DFT results

When the (103) facet of Sn$_2$Ir$_2$HfSb (space group P$\bar{4}$m2) is calculated with r2SCAN meta-GGA, the surface formation energy is 1.25 J m⁻².
We ran r²SCANh on AcRa$_2$AsO$_6$ (space group Fm$\bar{3}$m) and found that its computed bandgap is 5.17 eV.
When MgSiF$_6$·2H$_2$O (space group P$\bar{1}$) is calculated with r²SCAN+rVV10, the ΔH$_f$ is -2.55 eV atom⁻¹.
In the lab, SiO2 (P3221) shows a volume of 12.56 Å³/atom (298 K, diffraction). We ran DFT (PBE) on SiO2 (space group Imm2) and found that its volume per atom is 23.0 Å3/atom.
When VTiF$_6$ (space group P312) (element: V) is calculated with PBEsol+U+V, the mean Hubbard parameter U from linear-response calculations is 7.00 eV, the average intersite interaction V with the ligands from linear-response theory is 1.60 eV and the d-state share of the valence band edge calculated with PBEsol+U+V is 83 %.
We ran r²SCAN+U on KMnF$_4$ (potassium tetrafluoromanganate(III)) (space group P2$_1$/c) (remark: the magnetic order is undecided) and found that its magnetic moment is 0.67 μ_B/atom.
We ran r2SCAN meta-GGA on Al$_4$NiSc$_3$Si (space group P$\bar{6}$) and found that its ρ$_{calc}$ is 3.58 g/cm^3, its decomposition energy (negative if stable) is 6 meV/atom, its cohesive energy is 4.65 eV atom⁻¹ and its N(E$_F$) is 0.39 per eV per atom.
We ran r2SCAN meta-GGA on tetragonal MnFeGaS4 (space group I-4, No. 82) and found that its ρ$_{calc}$ is 3.43 g/cm^3, its decomposition energy (negative if stable) is 23 meV/atom and its cohesive energy is 4.01 eV atom⁻¹.